Calculations on VO (space group C2/m, no. 12) with r2SCAN+U yield a maximum magnetic moment on an individual atom of 2.15 μ_B, a magnetic polarization J of 0.00 T and an E(lowest non-FM order) − E(FM) of -450 meV per magnetic atom.
Calculations on GdPt2Zn (space group Fm-3m, no. 225) with GGA-PBE yield a maximum magnetic moment on an individual atom of 6.92 μ_B, a magnetic polarization J of 0.00 T, a spin polarization ratio at the Fermi energy (absolute value) of 0.0 % and an E(lowest non-FM order) − E(FM) of -4 meV per magnetic atom.
With r²SCAN, we obtain for Ni2CoAlSe4 (space group P1, no. 1) a maximum magnetic moment on an individual atom of 2.22 μ_B, a magnetic polarization J of 0.00 T, a spin polarization ratio at the Fermi energy (absolute value) of 100 % and an E(lowest non-FM order) − E(FM) of -62.1 meV per magnetic atom.
Calculations on MnCo3B4 (space group Pmm2, no. 25) with r²SCAN yield a maximum magnetic moment on an individual atom of 2.26 μ_B, a magnetic polarization J of 0.00 T, a spin polarization ratio at the Fermi energy (absolute value) of 0.0 % and an E(lowest non-FM order) − E(FM) of -2.7 meV per magnetic atom. In the lab, Co0.75Mn0.25B (alloy, Pnma) shows a saturation moment per atom of 0.2646 μB (VSM).
With r2SCAN+rVV10, we obtain for CsCrAs (space group P4/nmm, no. 129) a maximum magnetic moment on an individual atom of 3.36 μ_B, a magnetic polarization J of 0.00 T, a spin polarization ratio at the Fermi energy (absolute value) of 0.0 % and an E(lowest non-FM order) − E(FM) of -17.3 meV per magnetic atom.
With r2SCAN+U, we obtain for MnOsO4 (space group I41md, no. 109) a maximum magnetic moment on an individual atom of 3.42 μ_B, a magnetic polarization J of 0.00 T and a spin polarization ratio at the Fermi energy (absolute value) of 0.0 %.
Calculations on GdInF6 (space group P21/m, no. 11) with r²SCAN yield a maximum magnetic moment on an individual atom of 6.85 μ_B, a magnetic polarization J of 0.84 T and an E(lowest non-FM order) − E(FM) of 0.0 meV per magnetic atom.
With r²SCAN, we obtain for U3Rh2CuZn3H2 (space group P-62m, no. 189) a maximum magnetic moment on an individual atom of 1.90 μ_B, a magnetic polarization J of 0.00 T, a spin polarization ratio at the Fermi energy (absolute value) of 0.0 % and an E(lowest non-FM order) − E(FM) of -5.3 meV per magnetic atom.
Calculations on K2BiRuO6 (space group R-3, no. 148) with r²SCAN yield a maximum magnetic moment on an individual atom of 1.38 μ_B, a magnetic polarization J of 0.00 T and an E(lowest non-FM order) − E(FM) of -241 meV per magnetic atom.
With r²SCAN, we obtain for ZrMn6Ga6 (space group Amm2, no. 38) a maximum magnetic moment on an individual atom of 3.28 μ_B, a magnetic polarization J of 0.00 T and a spin polarization ratio at the Fermi energy (absolute value) of 0.0 %.
With r2SCAN+U, we obtain for Fe5F14 (space group C2, no. 5) a maximum magnetic moment on an individual atom of 4.08 μ_B, a magnetic polarization J of 0.17 T and an E(lowest non-FM order) − E(FM) of -100 meV per magnetic atom.
With GGA-PBE, we obtain for FeWO4 (space group F-43m, no. 216) a maximum magnetic moment on an individual atom of 3.19 μ_B, a magnetic polarization J of 0.29 T, a spin polarization ratio at the Fermi energy (absolute value) of 100 % and an E(lowest non-FM order) − E(FM) of 29 meV per magnetic atom. In the lab, FeWO4 (P2/c) shows an ordered moment of 4.75 μB (for Fe, at 30 K, by neutron diffraction, on a powder).
Calculations on Ag3GdCl6 (space group R-3, no. 148) with GGA-PBE yield a maximum magnetic moment on an individual atom of 6.88 μ_B, a magnetic polarization J of 0.18 T and an E(lowest non-FM order) − E(FM) of 0.0 meV per magnetic atom.
Calculations on Ni8Rh3Pd2H5 (space group C2/m, no. 12) with r²SCAN yield a maximum magnetic moment on an individual atom of 0.90 μ_B, a magnetic polarization J of 0.53 T, a spin polarization ratio at the Fermi energy (absolute value) of 70 % and an E(lowest non-FM order) − E(FM) of 15 meV per magnetic atom.
With r2SCAN+rVV10, we obtain for VP4 (space group C2/c, no. 15) a maximum magnetic moment on an individual atom of 1.55 μ_B, a magnetic polarization J of 0.00 T and an E(lowest non-FM order) − E(FM) of -122 meV per magnetic atom.
With r2SCAN+rVV10, we obtain for Co5O8 (space group F-43m, no. 216) a maximum magnetic moment on an individual atom of 2.63 μ_B, a magnetic polarization J of 0.47 T, a spin polarization ratio at the Fermi energy (absolute value) of 100 % and an E(lowest non-FM order) − E(FM) of 29 meV per magnetic atom.
With r2SCAN+rVV10, we obtain for ZrCl3 (space group P63/mcm) a maximum magnetic moment on an individual atom of 0.07 μ_B, a magnetic polarization J of 0.01 T and a spin polarization ratio at the Fermi energy (absolute value) of 4 %.
With r²SCAN, we obtain for CuO (space group P42/mmc, no. 131) a maximum magnetic moment on an individual atom of 0.58 μ_B, a magnetic polarization J of 0.00 T and an E(lowest non-FM order) − E(FM) of -39 meV per magnetic atom. Experimentally, CuO (C2/c) has an ordered moment of 0.65 μB (for Cu).
Calculations on NiSnF6 (space group R-3, no. 148) with r2SCAN+U yield a maximum magnetic moment on an individual atom of 1.76 μ_B, a magnetic polarization J of 0.00 T and an E(lowest non-FM order) − E(FM) of -1 meV per magnetic atom.
Calculations on Li2NiF5 (space group P-1) with r2SCAN+U yield a maximum magnetic moment on an individual atom of 0.89 μ_B, a magnetic polarization J of 0.00 T and an E(lowest non-FM order) − E(FM) of -70 meV per magnetic atom.
With r2SCAN+U, we obtain for CaMn4Si5O15 (space group P-1) (remark: the magnetic order is undecided) a maximum magnetic moment on an individual atom of 4.25 μ_B, a magnetic polarization J of 0.00 T and an E(lowest non-FM order) − E(FM) of -4 meV per magnetic atom.
Calculations on Bi4NiCoO8 (space group P-4, no. 81) with r2SCAN+U yield a maximum magnetic moment on an individual atom of 2.60 μ_B, a magnetic polarization J of 0.00 T and an E(lowest non-FM order) − E(FM) of -6 meV per magnetic atom.
With r2SCAN+U, we obtain for CrBTeO5 (space group P21/m, no. 11) a maximum magnetic moment on an individual atom of 2.42 μ_B, a magnetic polarization J of 0.00 T and an E(lowest non-FM order) − E(FM) of -1 meV per magnetic atom.
With GGA-PBE, we obtain for Na2CrSe2 (space group Cmc21, no. 36) a maximum magnetic moment on an individual atom of 3.38 μ_B, a magnetic polarization J of 0.00 T and an E(lowest non-FM order) − E(FM) of -11 meV per magnetic atom.